{"formula": "CsAl₃Sb₂Te₂", "sg": "I-4m2", "xc": "HSE06+D3", "calculated band gap Eg [eV]": 1.8}
{"formula": "Y₃ScO₆", "sg": "Ibca", "xc": "r2SCAN meta-GGA", "calculated band gap Eg [eV]": 4.7}
{"formula": "BeAl₂C₂", "sg": "I-42d", "xc": "r2SCAN meta-GGA", "calculated band gap Eg [eV]": 1.0}
{"formula": "MgScBO4", "sg": "Pnma", "xc": "HSE06 hybrid DFT", "calculated band gap Eg [eV]": 6.6}
{"formula": "Ba₂InAs₂F", "sg": "P4₂/mcm", "xc": "r2SCAN+rVV10", "calculated band gap Eg [eV]": 1.6}
{"formula": "CsCuHfSe3", "sg": "Cmcm", "xc": "HSE06 hybrid DFT", "calculated band gap Eg [eV]": 1.2, "experiment": "band gap = 1.2 eV (powder, diffuse reflectance)"}
{"formula": "MgSnAs₂", "sg": "P-4m2", "xc": "HSE06 hybrid DFT", "calculated band gap Eg [eV]": 0.6}
{"formula": "ZnPt2Ru3O12", "sg": "Cmm2", "xc": "r2SCAN meta-GGA", "calculated band gap Eg [eV]": 0.0}